First-principles data

| Formula | Space group | Case | Theory | Remark | Result | measured |
|---|---|---|---|---|---|---|
| InAl<sub>7</sub>As<sub>7</sub>P | Cm | under biaxial strain of +3% in the (100) plane | r²SCAN | - | hole mass (harmonic mean over directions) 0.259 m_e; energy relative to the unstrained cell 20.75 meV/atom; mean in-plane stress, positive in tension 4.579 GPa | - |
| AgNi<sub>2</sub>VS<sub>4</sub> | P-42m | - | MACE-MPA-0 (machine-learned potential) | without LO-TO splitting | top optical phonon 367 cm⁻¹ | - |
| C4H4I2CdN2 | C2/c | - | rVV10 | without LO-TO splitting | top optical phonon 3129 cm⁻¹ | - |
| Co<sub>2</sub>IrAl<sub>4</sub> | R-3m | - | LDA | - | volume 13 Å³ per atom | - |
| Hf<sub>6</sub>Bi<sub>2</sub>As | P-62m | same cell size and shape as Hf<sub>6</sub>Sb<sub>2</sub>As | HISS+SOC | - | theoretical band gap 0.0 eV | - |
| In<sub>2</sub>VF<sub>6</sub> | C2/m | ferromagnetic (110) planes stacked antiferromagnetically | GGA-PBEsol | - | net moment 0.0 μB per atom | - |
| FeMn<sub>2</sub>Si<sub>2</sub> | Immm | same cell size and shape as FeTi<sub>2</sub>Si<sub>2</sub> | r²SCAN | - | mean distance to the nearest neighbour 2.381 Å; mean distance from the Mn site to its 15 nearest neighbours 2.880 Å | - |
| MgMnSi | P4/nmm | uniaxial strain ∥ [001]: +2.4% | GGA-PBEsol | - | theoretical band gap 0.0 eV | - |
| Ge<sub>3</sub>Si<sub>6</sub>C | R3m | under biaxial strain of +2% in the (0001) plane | LDA | - | theoretical band gap 0.0 eV | - |
| Cs<sub>2</sub>NiTe<sub>2</sub> | C2/m | - | MACE-MPA-0 (machine-learned potential) | - | energy of formation -0.7 eV per atom | - |
| WMnFeGa | P-42m | - | MACE-MPA-0 (machine-learned potential) | - | shear modulus (Hill average) 79.74 GPa; Young's modulus (Hill average) 209.3 GPa; highest zone-centre vibration of the computed cell 255.4 cm⁻¹; energy relative to the F-43m order 28.95 meV/atom; Poisson's ratio (Hill average) 0.313; longitudinal speed of sound in a polycrystal 5.029 km/s | - |
| Gd2S3-type Y2O3 | Pnma | +1.6% biaxial strain in the (001) plane | PET-MAD-S 1.6 (machine-learned potential) | - | volume 13 Å³ per atom | unstrained Y2O3 (Ia-3): volume = 14.89 Å³/atom (diffraction) |